Calculated properties

hexagonal B2Mg
functional: revPBE
remark: without LO-TO splitting
highest optical phonon frequency at Γ: 679 1/cm

Co3O4 in Fd-3m
functional: BLYP
remark: without LO-TO splitting
highest optical phonon frequency at Γ: 605 1/cm
measured: highest zone-centre phonon 697 cm⁻¹ (spinel, powder, Raman)

211 MAX phase AlCV2
functional: PBE+D3
remark: without LO-TO splitting
highest optical phonon frequency at Γ: 719 1/cm

c-AsB
functional: vdW-DF-cx
remark: without LO-TO splitting
highest optical phonon frequency at Γ: 685 1/cm
measured: highest zone-centre phonon 698 cm⁻¹ (zinc blende, single crystal, 294 K, Raman spectroscopy)

KNb3O8 in Cmcm
functional: PBEsol, harmonic, on the crystal relaxed again in that
remark: without LO-TO splitting
highest optical phonon frequency at Γ: 976 1/cm

AlCTi2 MAX phase in P6_3/mmc
functional: r²SCANh
remark: without LO-TO splitting
highest optical phonon frequency at Γ: 660 1/cm

calomel (ClHg)
functional: AM05
remark: without LO-TO splitting
highest optical phonon frequency at Γ: 284 1/cm
measured: highest zone-centre phonon 275 cm⁻¹ (Raman scattering)

xenotime O4PTb
functional: PBE+D3
remark: without LO-TO splitting
highest optical phonon frequency at Γ: 1024 1/cm
measured: highest zone-centre phonon 1048 cm⁻¹ (295 K, micro-Raman)

rock-salt RbCl in Fm-3m
functional: B3LYP
remark: without LO-TO splitting
highest optical phonon frequency at Γ: 102 1/cm
measured: RbCl (Fm-3m): highest zone-centre phonon 118 cm⁻¹ (film, far-infrared transmission)

covellite CuS in P6_3/mmc
functional: LAK
remark: without LO-TO splitting
highest optical phonon frequency at Γ: 459 1/cm
measured: CuS (P63/mmc): highest zone-centre phonon 475 cm⁻¹ (film, Raman spectroscopy)

rocksalt PbSe
functional: HSE06+D3
remark: without LO-TO splitting
highest optical phonon frequency at Γ: 57 1/cm
measured: zone-centre TO phonon 44 cm⁻¹ (NaCl type, 77 K)

ferroelectric Bi2Nb2O9Sr
functional: vdW-DF-cx
remark: without LO-TO splitting
highest optical phonon frequency at Γ: 869 1/cm

GeLi2O3 in Cmc2_1
functional: PBE0
remark: without LO-TO splitting
highest optical phonon frequency at Γ: 821 1/cm

CsCl-type TlI in Pm-3m
functional: revTPSS
remark: without LO-TO splitting
highest optical phonon frequency at Γ: 36 1/cm
measured: zone-centre TO phonon 52 cm⁻¹ (CsCl type)

K3SbS4 in Cmc21
functional: PET-OMAD, harmonic, on a structure that the potential relaxed and DFT didn't
remark: without LO-TO splitting
highest optical phonon frequency at Γ: 368 1/cm
measured: highest zone-centre phonon 390 cm⁻¹ (powder, Raman)

delafossite CuGaO2 in R-3m
functional: MS2
remark: without LO-TO splitting
highest optical phonon frequency at Γ: 713 1/cm
measured: highest zone-centre phonon 729 cm⁻¹ (rhombohedral delafossite, Raman spectroscopy)